At the HSE06+D3 level, CsCl-type cesium auride shows a formation energy from the elements of -0.2 eV atom⁻¹.
In the lab, VCl2 (P-3m1) shows a formation enthalpy of -110 kcal/mol, or -1.59 eV/atom (CdI2 type, 298 K). At the BEEF-vdW level, 1T-vanadium dichloride shows a formation energy from the elements of -1.4 eV atom⁻¹.
In the lab, ZnSeO3 (phase not stated) shows a formation enthalpy of -155.9 kcal/mol (298 K). At the revTPSS level, zinc selenite (ZnSeO₃) (space group Pbca) shows a formation energy from the elements of -1.0 eV atom⁻¹.
According to PBE0, BiO₁₂Pb₃V₃ (space group Cc) has a formation energy from the elements of -2.0 eV atom⁻¹.
According to r2SCAN+D3, Br₂Hg₃Se₂ (space group C2/m) has a formation energy from the elements of -0.4 eV atom⁻¹.
At the optB86b-vdW level, Ca₃LiO₆Os (space group R-3c) shows a formation energy from the elements of -2.5 eV atom⁻¹.
At the PBEsol level, CsYHgSe3 (space group Cmcm) shows a formation energy from the elements of -1.3 eV atom⁻¹.
At the B3LYP level, rock-salt uranium monoxide shows a formation energy from the elements of -2.7 eV atom⁻¹.
According to HSEsol, AuITe (space group P2₁/c) has a formation energy from the elements of -0.1 eV atom⁻¹.
In the lab, TiO2 (P42/mnm) shows a formation enthalpy of -943.9 kJ/mol (298 K, CODATA review of thermochemical data). According to BLYP, rutile titania (space group P4₂/mnm) has a formation energy from the elements of -3.2 eV atom⁻¹.
According to MS2, C15 Fe₂Lu has a formation energy from the elements of -0.1 eV atom⁻¹.
Experiment gives NaF (Fm-3m) a formation enthalpy of -137.1 kcal/mol (villiaumite). According to revPBE+D3, rock-salt NaF (space group Fm-3m) has a formation energy from the elements of -2.8 eV atom⁻¹.
Experiment gives PbSO4 (Pnma) a formation enthalpy of -919.94 kJ/mol (anglesite, 298 K). At the r2SCAN level, anglesite (lead(II) sulfate) (space group Pnma) shows a formation energy from the elements of -1.6 eV atom⁻¹.
As measured, BaC2 (I4/mmm) has a formation enthalpy of -17.7 kcal/mol (298 K). At the vdW-DF-cx level, tetragonal barium acetylide shows a formation energy from the elements of 0.0 eV atom⁻¹.
At the PBE+U level, Mn₅O₁₂Si₃ (space group Ia-3d) shows a formation energy from the elements of -2.5 eV atom⁻¹.
According to HSE06, corrected for spin-orbit coupling, Ag₅CsTe₃ (space group P4₂/mnm) has a formation energy from the elements of -0.4 eV atom⁻¹.
According to r2SCAN, B₁₂Ga₃IK₃S₁₂Sm (space group P6₃22) has a formation energy from the elements of -0.9 eV atom⁻¹.
In the lab, SbSeI (Pnma) shows a formation enthalpy of -77.31 kJ/mol (powder, 298 K, electromotive force). At the HSE06 level, antimony selenoiodide (SbSeI) (space group Pnma) shows a formation energy from the elements of -0.3 eV atom⁻¹.
At the PET-OMATPES (a learned potential that was trained on r2SCAN), at its own relaxed structure and not DFT's level, HfAu3 (space group Pmmn) shows a formation energy from the elements of -0.5 eV atom⁻¹.
At the rVV10 level, yttrium orthovanadate (YVO₄) (space group I4₁/amd) shows a formation energy from the elements of -3.2 eV atom⁻¹.
At the rVV10 level, hexagonal Pd2Ge (space group P-62m) shows a formation energy from the elements of -0.5 eV atom⁻¹.
Experimentally, Ni3S4 (Fd-3m) has a formation enthalpy of -301.2 kJ/mol (298 K). According to r2SCAN0, polydymite (trinickel tetrasulfide) has a formation energy from the elements of -0.6 eV atom⁻¹.
According to optB88-vdW, ClNa₃O₄W (space group P4/nmm) has a formation energy from the elements of -2.3 eV atom⁻¹.
According to HSE06+D3, titanium tin carbide MAX phase (space group P6₃/mmc) has a formation energy from the elements of -0.9 eV atom⁻¹.
At the vdW-DF-cx level, HfAg (space group P4/nmm) shows a formation energy from the elements of -0.1 eV atom⁻¹.
When Sr(NO3)2 (Pa-3) is measured, the formation enthalpy is -978.2 kJ/mol, or -1.126 eV/atom (298 K). According to PBE+D3, Sr(NO3)2 (space group Pa-3) has a formation energy from the elements of -1.2 eV atom⁻¹.
When FeO (Fm-3m) is measured, the formation enthalpy is -272 kJ/mol (wüstite, 298.15 K, actual composition about Fe0.95O). According to r2SCAN+D3, rock-salt ferrous oxide has a formation energy from the elements of -1.3 eV atom⁻¹.
According to LDA, Ag₃Ba₄Ge₂₀ (space group Pm-3n) has a formation energy from the elements of -0.3 eV atom⁻¹.
When ZrSiO4 (I41/amd) is measured, the formation enthalpy is -2033.4 kJ/mol (zircon). At the rev-vdW-DF2 level, ZrSiO4 (space group I41/amd) shows a formation energy from the elements of -3.3 eV atom⁻¹.
In the lab, BaCO3 (Pnma) shows a formation enthalpy of -1216.3 kJ/mol, or -2.5212 eV/atom (witherite, 298 K). At the RPBE level, witherite (barium carbonate) (space group Pnma) shows a formation energy from the elements of -2.2 eV atom⁻¹.
At the r2SCAN0 level, gadolinium monosilicide (GdSi) (space group Pnma) shows a formation energy from the elements of -0.8 eV atom⁻¹.
At the LAK level, AsS₄Tl₃ fangite shows a formation energy from the elements of -0.5 eV atom⁻¹.